Task: estimate the PBEsol result for Cu4Sn (space group I4/m) (+1.6% biaxial strain in the (001) plane).
Answer: average volume per atom 13.4 A^3/atom

Task: estimate the r2SCAN-L result for ordered Ga0.5Al0.5BN2 (space group Pm) ((010) biaxial strain, ε = +3%).
Answer: average volume per atom 8.7 A^3/atom

Q: What does HSE06 give for Ca3STe2 (space group I4/mmm)?
A: The average volume per atom is 29.5 A^3/atom.

Task: estimate the r²SCAN result for SrLi2SiTe4 (space group I222).
Answer: average volume per atom 30.3 A^3/atom

Q: What does MACE-MPA-0 (machine-learned potential) give for CaCuN (space group P42/mmc)?
A: The average volume per atom is 15.4 A^3/atom.

Task: estimate the r²SCAN result for BaSr2ZrAl2O9 (space group P-3m1) ((0001) biaxial strain, ε = +1%).
Answer: average volume per atom 12.5 A^3/atom

Task: estimate the MS1 result for zinc-blende MgSe (space group F-43m).
Answer: average volume per atom 26.6 A^3/atom

Q: What does PET-OMat-S+D3(BJ) (machine-learned potential) give for AlGaSnI6 (space group R3) (under uniaxial strain of +1% in the [1-100] direction)?
A: The average volume per atom is 39.8 A^3/atom.

Q: What does PET-OMat-S (machine-learned potential) give for ordered Sc0.25In0.25Ga0.5N (space group P3m1)?
A: The average volume per atom is 13.6 A^3/atom.

Q: What does r2SCAN+D3(BJ) give for PdSe2Br6 (space group P-1) (under 4 GPa)?
A: The average volume per atom is 25.6 A^3/atom.

Task: estimate the TM result for Ta8MnMo (space group P-1) (under 10 GPa).
Answer: average volume per atom 16.2 A^3/atom

Q: What does r²SCAN give for GaSc2BP4 (space group Pm)?
A: The average volume per atom is 17.4 A^3/atom.

Q: What does HSE06 give for Pd10ZnIn (space group C2/m)?
A: The average volume per atom is 15.2 A^3/atom.

Task: estimate the PBEsol result for TiV2Sb (space group P42/mmc).
Answer: average volume per atom 15.3 A^3/atom

Task: estimate the r²SCAN result for NaC (space group Immm).
Answer: average volume per atom 17.5 A^3/atom
When it is measured, the volume is 18.05 Å³/atom (diffraction).

Task: estimate the AM05 result for La2Hf2O7 (space group C2/m).
Answer: average volume per atom 17.9 A^3/atom

Task: estimate the PBEsol result for Ba3MgO (space group Pm-3m) ((001) biaxial strain, ε = -2%).
Answer: average volume per atom 32.8 A^3/atom

Q: What does PET-OMat-S (machine-learned potential) give for Ca2IrPt3 (space group R-3m)?
A: The average volume per atom is 18.8 A^3/atom.

Task: estimate the SevenNet-l3i5+D3(BJ) (machine-learned potential) result for CdCN2 (space group R-3m).
Answer: average volume per atom 13.4 A^3/atom
In the lab, CdCN2 (R-3m) shows a volume of 13.10 Å³/atom (diffraction).

Task: estimate the rigid-ion Morse (force field) result for Mg2GeO4 (space group Fd-3m).
Answer: average volume per atom 10.4 A^3/atom
In experiments on it, the volume is 10.01 Å³/atom (diffraction).

Task: estimate the HSE06+D3(BJ) result for ordered InTe0.25Se0.5S0.25 (space group Cm) ((100) biaxial strain, ε = -4.5%).
Answer: average volume per atom 27.2 A^3/atom

Task: estimate the PET-OMat-S (machine-learned potential) result for TaTiCN (space group Pmm2).
Answer: average volume per atom 10.8 A^3/atom

Task: estimate the LDA result for hcp Ca (space group P63/mmc).
Answer: average volume per atom 38.2 A^3/atom
Experimentally, Ca (Fm-3m) has a volume of 43.63 Å³/atom (299 K, diffraction).

Task: estimate the r²SCAN result for Pt5SnSb (space group P4/mmm).
Answer: average volume per atom 17.6 A^3/atom